Calculated properties

An atomically thin sheet of Hf3S3Te2Se was studied in hybrid DFT (HSE06), where its computed VBM–CBM gap equals 0.85 eV.
Within revPBE+D3, ZnGeBr6 [R3, no. 146] is found to have a computed VBM–CBM gap of 1.33 eV.
tetragonal BaTiO3 [P4mm, no. 99] was studied in DFT (r2SCAN), where its computed VBM–CBM gap equals 2.17 eV. Measurements on it find a band gap of 3.3 eV (perovskite, approximate).
Al [I4/mmm, no. 139] was studied in RPBE, where its computed VBM–CBM gap equals 0.00 eV. As measured, Al (phase not stated) has a band gap of 0 eV (a metal, no gap).
A (100)-oriented film of NbWGe2Si2 (roughly 12 angstroms thick, using the ordered phase's crystallographic axes, outermost germanium atoms replaced by vanadium) was studied in DFT (LDA), where its computed VBM–CBM gap equals 0.00 eV.
θ-Al2O3 [C2/m, no. 12] was studied in r²SCAN+rVV10, where its computed VBM–CBM gap equals 5.11 eV. Experiment gives it a band gap of 7.4 eV (θ).
Within GLLB-SC, HfTiO4 [Pc, no. 7] is found to have a computed VBM–CBM gap of 5.09 eV. Measurements on HfTiO4 (orthorhombic, Pbcn) find an optical gap of 3.42 eV (film, annealed, indirect allowed transition, XPS Hf:Ti 0.38:0.62, optical absorption).
The (11-20) surface of HfSiC2 [R3m] (9.9 Å film) was studied in PBE0@PBE, where its computed VBM–CBM gap equals 2.19 eV.
A sheet of Bi3SbTe6 [Cm] (2 layers) was studied in HSE06@PBE, where its computed VBM–CBM gap equals 0.77 eV.
Within HSE03, CrNbO4 [I41md, no. 109] is found to have a computed VBM–CBM gap of 2.98 eV. In the lab, CrNbO4 (alloy, P42/mnm) shows a band gap of 2.39 eV (UV-vis diffuse reflectance).
a (001)-oriented cubic SrSi2 surface (film 6.5 angstroms in thickness) was studied in hybrid DFT (HSE06), where its computed VBM–CBM gap equals 0.00 eV. In the lab, bulk SrSi2 (P4132) shows a band gap of 0.04 eV (infrared optical conductivity).
Within DFT (r2SCAN), a sheet of AlGaTeSe is found to have a computed VBM–CBM gap of 1.77 eV.
a (110)-oriented AlAs surface (film 14.1 angstroms in thickness) was studied in HSE06@PBE, where its computed VBM–CBM gap equals 1.46 eV. As measured, bulk AlAs (zincblende, F-43m) has a band gap of 2.15 eV (300 K, indirect, excitonic gap, photoluminescence).
a (0001)-oriented Zr3N2 surface [R-3c, no. 167] (film 5.2 angstroms in thickness) was studied in DFT (LDA), where its computed VBM–CBM gap equals 0.00 eV.
Within DFT-PBEsol, Mn6Fe6Ga2AsP [I-42m, no. 121] is found to have a computed VBM–CBM gap of 0.00 eV.
An atomically thin sheet of CdMnCl4 was studied in hybrid DFT (HSE06), where its computed VBM–CBM gap equals 4.43 eV.
Within DFT-PBE, an atomically thin sheet of TiMoTe2Se2 (remark: doubtful: the gap is so narrow that the bands may be crossed or inverted) is found to have a computed VBM–CBM gap of 0.08 eV.
CuInTe2 [I-42d, no. 122] was studied in DFT-PBE, where its computed VBM–CBM gap equals 0.15 eV. Measurements on it find a band gap of 0.98 eV (chalcopyrite).
Within hybrid DFT (HSE06), an atomically thin sheet of SnPt3S8 [P-3m1, no. 164] (2L) is found to have a computed VBM–CBM gap of 1.67 eV.
Within TPSS, Li5AlO4 [Pmmn, no. 59] is found to have a computed VBM–CBM gap of 5.20 eV.
The (11-20) surface of InAlPSb [R3m] (4.3 Å film) was studied in HSE06@PBE, where its computed VBM–CBM gap equals 2.30 eV.
Within DFT-PBE, a (001)-oriented film of W (roughly 14 Å in thickness, outermost W sites occupied by Ti) is found to have a computed VBM–CBM gap of 0.00 eV.
Within DFT-PBE, a (100)-oriented MgSiO3 surface [C2/m, no. 12] (film 6.3 angstroms in thickness) is found to have a computed VBM–CBM gap of 4.83 eV. Experimentally, bulk MgSiO3 (enstatite, Pbca) has a band gap of 8.8 eV (300 K, normal-incidence specular reflectance).
Within DFT (LDA), a (111)-oriented Ru2P surface [Fm-3m, no. 225] (film 15.8 angstroms in thickness) is found to have a computed VBM–CBM gap of 0.00 eV.
MgZnO2 [P4/mmm, no. 123] was studied in PBE0@PBE, where its computed VBM–CBM gap equals 3.98 eV. In experiments on MgZnO2 (alloy, P63mc), the band gap is 4.5 eV (film).
Within HSE06@PBE, AlGaAs2 [Cm, no. 8] is found to have a computed VBM–CBM gap of 1.78 eV.
An atomically thin sheet of W2MoS3Se3 [Cm, no. 8] (1-layer slab) was studied in hybrid DFT (HSE06), where its computed VBM–CBM gap equals 2.30 eV.
Within DFT (LDA), a (001)-oriented KF surface [Fm-3m, no. 225] (film 5.3 angstroms in thickness) is found to have a computed VBM–CBM gap of 5.34 eV. In the lab, bulk KF (Fm-3m) shows a band gap of 10.9 eV.
Within HSE06@PBE, a (001)-oriented monoclinic HfO2 surface (film 10.6 angstroms in thickness) is found to have a computed VBM–CBM gap of 6.08 eV. In the lab, bulk HfO2 (monoclinic, P21/c) shows a band gap of 5.7 eV.
a (110)-oriented zinc-blende AlN surface (film 9.3 angstroms in thickness) was studied in HSE03, where its computed VBM–CBM gap equals 3.54 eV. In experiments on bulk AlN (zinc blende, F-43m), the band gap is 5.34 eV (indirect).
The (11-20) surface of CdHgSe2 [P3m1] (6.6 Å film) was studied in hybrid DFT (HSE06), where its computed VBM–CBM gap equals 2.11 eV.
Al3P2As [Cm, no. 8] was studied in LAK, where its computed VBM–CBM gap equals 2.43 eV.